Simulation summary

## rock-salt lanthanum mononitride [Fm$\bar{3}$m]
HSE06 results
unit-cell parameter a: 5.288 Å
measured: a = 5.299 Å (powder X-ray diffraction)

## protonated trititanate [C2/m]
r²SCAN results
formation energy per atom: -2.67 eV/atom

## Ti$_4$CdCu$_3$O$_{12}$ [Im$\bar{3}$]
r2SCANh results
remark: in its own antiferromagnetic order
net magnetic moment μ: 0.00 μB/atom

## vacancy-ordered double perovskite cesium hexabromostannate(IV)
r2SCAN+rVV10 results
calculated minimum direct band gap: 1.66 eV

## cubanite (Fe$_2$CuS$_3$)
rev-vdW-DF2 results
C33: 97.0 GPa
C44: 24.4 GPa
C66: 15.8 GPa

## IrEuGe$_3$ [I4mm]
r2SCAN+D4 results
isotropic modulus of rigidity: 49.2 GPa
tensile modulus (isotropic): 128 GPa
orientation-averaged Poisson's ratio: 0.298
C11: 181 GPa
C12: 53.5 GPa
C13: 75.4 GPa

## PbFCl-type lanthanum oxide chloride
vdW-DF-cx results
calculated bandgap energy: 3.96 eV

## BiNbO4 [Pnna]
B3LYP results
unit-cell parameter a: 5.796 Å
b lattice parameter: 11.854 Å
unit-cell edge length c: 5.084 Å
measured: a = 5.683, b = 11.717, c = 4.985 Å (diffraction, on the paper's own axes)

## grossite (monocalcium dialuminate)
r2SCAN+D4 results
atomic volume: 12.3 Å^3/atom
measured: volume 12.42 Å³/atom (295 K, diffraction)

## OsO4 [C2/c]
r2SCAN+rVV10 results
calculated bandgap energy: 3.62 eV

## triclinic Ag1 I3 O9 Pd1 [P-1, no. 2], geometry optimized with r2SCAN
G0W0 from r2SCAN results
calculated minimum direct band gap: 3.54 eV

## Bi$_2$Mg$_2$Ca [P$\bar{3}$m1]
LDA results
formation energy per atom: -0.62 eV/atom

## molybdenum(III) sulfide [P2$_1$/m]
revPBE results
calculated bandgap energy: 0.00 eV

## 9R-barium ruthenium trioxide
LDA results
remark: the same as without the splitting, since it is a metal in LDA
highest zone-centre mode frequency (LO/TO splitting included): 716 cm-1

## C40 tantalum disilicide
LDA results
formation energy per atom: -0.57 eV/atom
measured: formation enthalpy -115.9 kJ/mol (298 K)

## alpha-CsCl [Pm-3m]
r2SCAN+rVV10 results
remark: without LO-TO splitting
top zone-centre optical mode: 107 cm-1
measured: CsCl (Pm-3m): highest zone-centre phonon 101 cm⁻¹ (film, far-infrared transmission)

## phenakite-type lithium orthomolybdate
r2SCAN+D4 results
formation energy per atom: -2.34 eV/atom
measured: formation enthalpy -1521 kJ/mol (hexagonal)

## Pd2TiIn [Fm-3m]
HSE06 results
unit-cell parameter a: 6.412 Å
measured: a = 6.365 Å

## cubic La2O3 [Ia-3]
r2SCAN+D4 results
atomic volume: 18.3 Å^3/atom
measured: volume 18.62 Å³/atom (diffraction)

## C15 GdFe2 [Fd-3m]
rev-vdW-DF2 results
unit-cell parameter a: 7.219 Å
measured: a = 7.43 Å (MgCu2 type, powder, X-ray diffraction)

## orthorhombic zinc germanium dinitride
AM05 results
formation energy per atom: -0.24 eV/atom

## zero-dimensional perovskite Cs4PbBr6 [R-3c]
LAK results
calculated bandgap energy: 4.35 eV
measured: optical gap 3.94 eV (single crystal, 295 K, optical absorption)

## Sr2Nb2O7 [Cmc21]
HSE06 results
remark: of the electrons alone, at long wavelengths
refractive index n: 2.02
birefringence: 0.103
measured: refractive index 2.16 (at 589 nm, middle principal value)

## caesium triborate [P2$_1$2$_1$2$_1$]
MS2 results
calculated bandgap energy: 5.91 eV
measured: optical gap 7.42 eV (absorption edge)